* TlRb7Ge7SiTe12 in R3, No. 146: HSE06 calculated direct band gap 2.13 eV, calculated SOC-corrected band gap 1.94 eV
* Y2Mn2O7 in Fd-3m: HSE06 calculated direct band gap 2.71 eV
* WSc2N4 in Fmm2, No. 42: r2SCAN calculated direct band gap 1.83 eV
* GaZn3N3 in Cm, No. 8: r2SCAN calculated direct band gap 0.27 eV
* Al2Os in I4/mmm, No. 139: HSE06 calculated direct band gap 2.09 eV, calculated SOC-corrected band gap 1.05 eV
* CaZrSe3 in P2/m: r2SCAN calculated direct band gap 1.08 eV
* V3O5 in P-1, No. 2: r²SCAN+U calculated direct band gap 0.60 eV; vs experimental value: V3O5 (monoclinic, low-temperature, P2/c): optical gap = 0.62 eV (below the 430 K transition, optical data)
* Zn3CoTaN4 in P-1: r2SCAN calculated direct band gap 0.64 eV
* BN in R3m, No. 160: HSE06+D3 calculated direct band gap 9.31 eV, calculated density 3.59 g/cm3, decomposition energy (negative if stable) 12 meV/atom; vs experimental value: BN (hexagonal (h-BN), P63/mmc): smallest direct gap = 6.4 eV (film, 300 K, photocurrent spectroscopy); BN (zincblende, F-43m): density = 3.45 g/cm³ (298 K)
* AlP3O6F6 in R-3c, No. 167: HSE06 calculated direct band gap 7.93 eV
* PdMg2F6 in P-31m, No. 162: HSE06 calculated direct band gap 4.51 eV
* α-NaFeO2-type HfSrN2: r2SCAN calculated direct band gap 1.23 eV
* RuCa2SbO7 in Imma, No. 74: HSE06 calculated direct band gap 2.40 eV, calculated density 5.08 g/cm3, decomposition energy (negative if stable) 17 meV/atom
* LiCd2InTe4 in Pmn21: HSE06 calculated direct band gap 1.98 eV, calculated density 5.19 g/cm3
* TiCrF8 in P-1, No. 2: r²SCAN+U+rVV10 calculated direct band gap 1.50 eV
* ordered In0.5Al0.5Sb in P-4m2, No. 115: r²SCAN+rVV10 calculated direct band gap 1.02 eV